compound	space group	theory	result	experiment
Cu2SiS3	Cmc21	HSE06	calculated direct gap Eg^dir 2.73 eV; calculated density 3.89 g/cm3; energy relative to the most stable decomposition products -31 meV per atom	density 3.81 g/cm³ (high-temperature form); Cu2SiS3 (Cc): band gap 2.56 eV (powder)
InSn2Cl5	C2/m	HSE06	calculated direct gap Eg^dir 2.58 eV; bandgap calculated with spin–orbit coupling (SOC) 2.54 eV	-
Si6IBr2	C2/m	r2SCAN+D4	calculated direct gap Eg^dir 1.67 eV	-
K2HfCl6	Fm-3m	HSE06	calculated direct gap Eg^dir 5.34 eV	-
K3BiS3	P2_13	PBEsol	calculated direct gap Eg^dir 2.50 eV	-
Tl2HgF2	I4/mmm	HSE06	calculated direct gap Eg^dir 2.73 eV	-
NaH	Fm-3m	HSE06	calculated direct gap Eg^dir 5.84 eV	-
K3Ba3SbP2	P-62m	HSE06	calculated direct gap Eg^dir 1.19 eV; bandgap calculated with spin–orbit coupling (SOC) 1.18 eV	-
K2Sc2Se3S	Pm	HSE06	calculated direct gap Eg^dir 2.35 eV	-
dichlorodioxomolybdenum(VI)	Cmc2_1	HSE06	calculated direct gap Eg^dir 3.37 eV	-
Sr2AsI	R-3m	HSE06	calculated direct gap Eg^dir 2.27 eV	-
dicalcium plumbide	Pnma	r2SCAN	calculated direct gap Eg^dir 0.32 eV	band gap 0.46 eV (PbCl2 type)
MgZnSi2O6	C2/c	r2SCAN	calculated direct gap Eg^dir 4.99 eV	-
Cs2TlBiF6	R-3	HSE06	calculated direct gap Eg^dir 4.07 eV	-
GeSi2N4	P2_1/m	HSE06	calculated direct gap Eg^dir 5.46 eV; calculated density 3.99 g/cm3; energy relative to the most stable decomposition products 8 meV per atom	-
tetragonal CsAuCl3 perovskite	I4/mmm	HSE06	calculated direct gap Eg^dir 1.00 eV	-